NaLiTe (Pnma): theory against experiment

Volume. Calculations give 24.3 Å³/atom with optB86b-vdW, 24.35 Å³/atom with PBE0, 24.76 Å³/atom with PET-OMat-S (machine-learned potential), 24.71 Å³/atom with MACE-MPA-0 (machine-learned potential), 24.36 Å³/atom with HSE06, 24.57 Å³/atom with vdW-DF-cx, 24.43 Å³/atom with PET-MAD-S 1.6 (machine-learned potential), 22.81 Å³/atom with LDA, 24.52 Å³/atom with r²SCAN+SOC, 24.79 Å³/atom with PBE, 22.01 Å³/atom with HSE06+D3, 24.5 Å³/atom with r2SCAN, 23.78 Å³/atom with HSEsol and 23.95 Å³/atom with PBEsol. Measurements give 25.07 Å³/atom (diffraction).